According to r2SCAN, L12 CoPt3 has an average volume per atom of 14.5 A^3/atom. In experiments on it, the volume is 14.06 Å³/atom (diffraction).

At the PBEsol level, tetragonal CsBaSb (No. 129) shows an average volume per atom of 51.7 A^3/atom.

According to optB88-vdW, trigonal InGa3P2As2 (No. 156) (2 GPa) has an average volume per atom of 23.3 A^3/atom.

At the r²SCAN+D4 level, Cs2Li4PSb (Pmm2) shows an average volume per atom of 28.3 A^3/atom.

At the BEEF-vdW level, defect chalcopyrite HgGa2S4 (I-4) shows an average volume per atom of 24.0 A^3/atom. When it is measured, the volume is 22.21 Å³/atom (diffraction).

At the PBEsol level, monoclinic Pt4Pd3Au5 (No. 8) shows an average volume per atom of 15.7 A^3/atom.

According to vdW-DF3-opt1, Se (Cmcm) has an average volume per atom of 28.1 A^3/atom. In experiments on Se (P21/c), the volume is 30.13 Å³/atom (diffraction).

At the LDA level, tetragonal TaNb2Si2 (No. 127) shows an average volume per atom of 15.3 A^3/atom.

According to r2SCAN, tetragonal YInO2S (No. 99) has an average volume per atom of 17.8 A^3/atom.

According to PBEsol, monoclinic Cu2Tl2STe3 (No. 5) has an average volume per atom of 28.2 A^3/atom.

According to PBE0, triclinic ZnPbSn2P3Sb (No. 1) has an average volume per atom of 27.4 A^3/atom.

At the PBEsol level, rhombohedral Pd5In (No. 155) shows an average volume per atom of 15.3 A^3/atom.

According to MACE-MPA-0 (machine-learned potential), orthorhombic TiCu2 (No. 63) has an average volume per atom of 13.5 A^3/atom.

At the PET-OMat-S (machine-learned potential) level, ZnTiN2 (I-42d) (+1.5% biaxial strain in the (001) plane) shows an average volume per atom of 12.4 A^3/atom.

At the GFN1-xTB (tight binding) level, trigonal Ga2AlAs3 (No. 156) (1 GPa) shows an average volume per atom of 22.8 A^3/atom.

According to BLYP, AlRh6Si4 (P-6m2) has an average volume per atom of 14.9 A^3/atom.

At the r²SCAN+D3(BJ)-ATM level, tetragonal NbTiSb (No. 129) shows an average volume per atom of 18.8 A^3/atom.

At the r2SCAN level, monoclinic ordered Ge0.75Si0.25C (No. 6) shows an average volume per atom of 12.2 A^3/atom.

According to LDA, trigonal CdHg5Te6 (No. 156) has an average volume per atom of 33.9 A^3/atom.

At the PET-OMat-S (machine-learned potential) level, Y2PdAg (Amm2) shows an average volume per atom of 23.7 A^3/atom.

At the r2SCAN level, orthorhombic MgRh3B (No. 38) shows an average volume per atom of 13.2 A^3/atom.

At the LDA level, In4AlAs2Bi3 (Imm2) shows an average volume per atom of 31.6 A^3/atom.

According to r2SCAN, monoclinic MgRuGe2O6 (No. 12) has an average volume per atom of 10.9 A^3/atom.

According to HSE06, tetragonal MgNb2Ni3 (No. 123) has an average volume per atom of 13.8 A^3/atom.